First-principles data

[DFT (LDA)] rhombohedral cesium copper bismuth chloride (CsCu2BiCl6) (R-3, rhombohedral): atomic volume = 31 Å³/atom
[DFT (PBEsol)] tetragonal ordered In0.25Ga0.5Al0.25P (P-42m, tetragonal), +1% biaxial strain parallel to (001): atomic volume = 22 Å³/atom
[hybrid DFT (HSE06)] orthorhombic intermetallic Ru3PtAl4 (Pmmm, orthorhombic): theoretical energy band gap = 0.0 eV
[BEEF-vdW] orthorhombic calcium yttrium germanide (CaYGe2) (Amm2, orthorhombic): formation energy per atom = -0.7 eV/atom
[DFT (r2SCAN)] tetragonal Ag2GeHgSe4 (I-42m, tetragonal): D_calc = 6.280 g cm⁻³, mean NN distance = 2.490 angstrom, a = 5.924 angstrom, lattice constant c = 12.13 angstrom, mean distance between the selenium site and the 4 closest atoms = 2.591 angstrom
[DFT (r2SCAN)] Ag2O (Fm-3m): a = 5.702 angstrom, D_calc = 8.302 g cm⁻³, mean NN distance = 2.469 angstrom, average bond length from Ag to its 4 closest atoms = 2.469 angstrom; vs measured: Ag2O (Pn-3m): density 7143 kg/m³ (290 K)
[DFT (r2SCAN)] B2 ruthenium monosilicide (remark: without LO-TO splitting): highest-frequency Γ mode without LO–TO splitting = 236 1/cm
[DFT (r2SCAN)] triclinic Br3CdCl3RbY (P1, triclinic) (remark: doubtful): hole effective mass mh* harmonically averaged over directions = 2.740 m_e
[MACE-MPA-0 (machine-learned potential)] hexagonal copper(II) sulphide (P63mc, hexagonal) (remark: without LO-TO splitting): highest-frequency Γ mode without LO–TO splitting = 302 1/cm; vs measured: CuS (P63/mmc): highest zone-centre phonon 475 cm⁻¹ (film, Raman spectroscopy)
[DFT (PBEsol)] cubic intermetallic CuSnBi (F-43m, cubic), at 3 GPa: lowest zone-center optical phonon frequency (negative if imaginary) = 98.84 1/cm
[DFT (r2SCAN)] orthorhombic intermetallic Hf2NbRh6Zn3 (Immm, orthorhombic): density of states within about 0.4 eV of the Fermi energy = 0.420 states/eV per atom, GH = 55.69 GPa, Young's modulus (Voigt–Reuss–Hill average) = 153.4 GPa, maximum zone-centre vibrational frequency of the computational cell = 222.7 1/cm, Poisson's ratio (Hill) = 0.377, longitudinal wave velocity of the polycrystalline aggregate = 4.909 km s⁻¹
[hybrid DFT (HSE06)] trigonal ordered Cd0.75Zn0.25S0.5Te0.5 (P3m1, trigonal), at 4.5 GPa: a = 4.207 angstrom, lattice constant c = 13.86 angstrom, D_calc = 5.644 g cm⁻³, mean NN distance = 2.491 angstrom, minimum first-shell coordination distance d_min of Te = 2.593 angstrom, longest Te–X distance (X = first-shell neighbor) = 2.768 angstrom
[TM] tetragonal calcium indium nitride (CaInN) (P4/nmm, tetragonal), cell parameters taken from SrInN: density of states within about 0.2 eV of the Fermi energy = 0.149 states/eV per atom
[DFT (PBEsol)] cubic intermetallic Nb2CrMn (Fm-3m, cubic): density of states within about 0.2 eV of the Fermi energy = 0.795 states/eV per atom, Fermi-surface average of vF = 4.008 10⁵ m/s
[hybrid DFT (HSE06)] tetragonal CaCu2Se4Si (I-42m, tetragonal): K0 = 51 GPa
[DFT (r2SCAN)] monoclinic ordered Pb2Si0.5Ge2.5 (Cm, monoclinic): formation energy per atom = 0.2 eV/atom
[DFT (r2SCAN)] tetragonal intermetallic TaNbAu (P4/nmm, tetragonal), cell parameters taken from TaNbPd: mean NN distance = 2.782 angstrom, mean distance between the gold site and the 14 closest atoms = 2.978 angstrom
[DFT (r2SCAN)] tetragonal intermetallic NiPtCu8 (P4/m, tetragonal), +1.6% biaxial strain parallel to (001) (remark: without LO-TO splitting): highest-frequency Γ mode without LO–TO splitting = 251 1/cm
[DFT (PBEsol)] NiAs-type SnCu (P63/mmc): formation energy per atom = -0.1 eV/atom
[DFT (r2SCAN)] orthorhombic intermetallic Mg4Sc4ZnCu (Cmmm, orthorhombic): theoretical energy band gap = 0.0 eV
[MACE-MPA-0 (machine-learned potential)] rhombohedral As4Ga7Sb3 (R3m, rhombohedral), at 8 GPa (remark: without LO-TO splitting): highest-frequency Γ mode without LO–TO splitting = 280 1/cm
[MS2] NiAl5 (C2/m): density of states within about 0.2 eV of the Fermi energy = 0.375 states/eV per atom
[DFT (PBEsol)] hexagonal hafnium(IV) silicate (P63mc, hexagonal): GH = 22.06 GPa, Young's modulus (Voigt–Reuss–Hill average) = 62.12 GPa, C11 = 145.6 GPa, C12 = 101.0 GPa, C13 = 93.74 GPa; vs measured: HfSiO4 (I41/amd): Young's modulus 297 GPa (powder, nanoindentation)
[PET-MAD-S 1.6+D3(BJ) (machine-learned potential)] triclinic potassium sulfhydrate (P1, triclinic): atomic volume = 21 Å³/atom
[hybrid DFT (HSE06)] orthorhombic intermetallic TaRu (Cmmm, orthorhombic): theoretical energy band gap = 0.0 eV
[DFT (LDA)] orthorhombic magnesium tungsten arsenide (Mg3WAs3) (Cmcm, orthorhombic): atomic volume = 19 Å³/atom
[OFR2] trigonal ordered In0.5Ga0.5P (P3m1, trigonal): atomic volume = 23 Å³/atom
[PET-MAD-S 1.6 (machine-learned potential)] rhombohedral silver sodium bismuth bromide (AgNa2BiBr6) (R3, rhombohedral): atomic volume = 31 Å³/atom
[DFT (PBEsol)] tetragonal ordered Ba0.25Ca0.75S (P4/mmm, tetragonal) (remark: without LO-TO splitting): highest-frequency Γ mode without LO–TO splitting = 289 1/cm
[r²SCAN+D3(BJ)-ATM] tetragonal ruthenium monoboride (I41md, tetragonal): density of states within about 0.2 eV of the Fermi energy = 0.604 states/eV per atom, Fermi-surface average of vF = 3.294 10⁵ m/s, unscreened plasma energy averaged over polarisation directions = 4.722 eV, intraband plasma frequency ωp (E ∥ ab) = 5.146 eV, Drude plasma energy ħω_p along the c axis = 3.732 eV, mean ρ0 × λ over crystal directions = 9.842 10⁻¹⁶ Ω m²
[vdW-DF2] orthorhombic francium cesium copper bromide (Fr2Cs2CuBr3) (Cmmm, orthorhombic): atomic volume = 53 Å³/atom
[PET-OMat-S (machine-learned potential)] tetragonal titanium platinum aluminum antimonide (Ti2Pt2AlSb) (I-42d, tetragonal): C44 = 70.50 GPa, Poisson's ratio (Hill) = 0.308, longitudinal wave velocity of the polycrystalline aggregate = 4.854 km s⁻¹, vt (polycrystal) = 2.555 km s⁻¹, Debye temperature from elastic constants = 318.3 K